First-principles data

C<sub>18</sub>H<sub>9</sub>N<sub>5</sub> [No. 2] by r2SCAN+rVV10 => volume 10.2 A^3/atom
Cs3PdO2 [Pnnm] by r2SCAN+rVV10 => volume 28.2 A^3/atom
Ba2MnPt3Sn4 [P-4m2] by r²SCAN => volume 24.6 A^3/atom
C<sub>5</sub>H<sub>16</sub>NO<sub>5</sub>P [No. 2] by r2SCAN+rVV10 => volume 7.9 A^3/atom; vs observed: volume = 8.46 Å³/atom (193 K, diffraction)
magnesium zirconium titanium nitride (MgZr<sub>2</sub>TiN) [No. 123] by r²SCAN => volume 17.2 A^3/atom
Zn<sub>4</sub>SiS<sub>6</sub> [No. 9] by r²SCAN => volume 19.7 A^3/atom
Ag2AlCl6 [C2/c] by r2SCAN+rVV10 => volume 23.8 A^3/atom
intermetallic Cu<sub>2</sub>InSn<sub>2</sub> [No. 15] by r²SCAN => volume 20.9 A^3/atom
lithium thallium plutonium bromide (LiTlPuBr<sub>6</sub>) [No. 163] by r2SCAN+rVV10 => volume 33.7 A^3/atom
thallium yttrium neptunium selenide (Tl<sub>3</sub>Y<sub>3</sub>NpSe<sub>8</sub>) [No. 166] by r2SCAN+rVV10 => volume 30.3 A^3/atom
intermetallic W<sub>5</sub>Mo [No. 65] by r²SCAN => volume 15.9 A^3/atom
Mg2TaAlB8 [P6/mmm] by r²SCAN => volume 9.1 A^3/atom
NaLiZn2Cl6 [C2/c] by r2SCAN+rVV10 => volume 22.4 A^3/atom
lead molybdenum sulfide (PbMo<sub>6</sub>S<sub>8</sub>) [No. 148] by r²SCAN => volume 19.2 A^3/atom; vs observed: volume = 18.63 Å³/atom (diffraction)
CaLaZn4 [F-43m] by r²SCAN => volume 20.3 A^3/atom
KSr2IO6 [P21/c] by r²SCAN => volume 15.3 A^3/atom
europium yttrium selenide (EuY<sub>2</sub>Se<sub>4</sub>) [No. 62] by r2SCAN+rVV10 => volume 26.9 A^3/atom
SrP2O6 [P21/c] by r²SCAN => volume 13.9 A^3/atom; vs observed: volume = 13.76 Å³/atom (diffraction)
intermetallic Ta<sub>4</sub>Rh<sub>5</sub>Ga [No. 47] by r²SCAN => volume 15.3 A^3/atom
PdNi<sub>3</sub>ZrHf<sub>2</sub>As<sub>4</sub> [No. 6] by r²SCAN => volume 16.6 A^3/atom
C<sub>8</sub>H<sub>12</sub>CdCl<sub>2</sub>N<sub>6</sub>O<sub>6</sub> [No. 2] by r2SCAN+rVV10 => volume 10.4 A^3/atom
intermetallic CuAu [No. 51] by r²SCAN => volume 14.5 A^3/atom; vs observed: CuAu (P4/mmm): volume = 14.39 Å³/atom (diffraction)
intermetallic WIr<sub>5</sub>Ga<sub>4</sub> [No. 123] by r²SCAN => volume 14.1 A^3/atom
potassium vanadium chloride (K<sub>2</sub>VCl<sub>6</sub>) [No. 58] by r2SCAN+U+rVV10 => volume 24.9 A^3/atom
SnSHI [No. 12] by r2SCAN+rVV10 => volume 25.4 A^3/atom
yttrium palladium indium germanide (Y<sub>2</sub>Pd<sub>4</sub>InGe<sub>3</sub>) [No. 115] by r²SCAN => volume 19.0 A^3/atom
intermetallic Zr<sub>4</sub>TiZn<sub>3</sub> [No. 123] by r²SCAN => volume 19.0 A^3/atom
UFe5Sn [Pnma] by r²SCAN => volume 15.3 A^3/atom
francium iron chloride (FrFe<sub>2</sub>Cl<sub>8</sub>) [No. 12] by r2SCAN+U+rVV10 => volume 30.8 A^3/atom
BaInTe2 [P21/c] by r2SCAN+rVV10 => volume 40.3 A^3/atom
strontium manganese fluoride (SrMnF<sub>6</sub>) [No. 166] by r2SCAN+U => volume 12.4 A^3/atom
intermetallic CaSc<sub>2</sub>In<sub>9</sub> [No. 123] by r²SCAN => volume 23.6 A^3/atom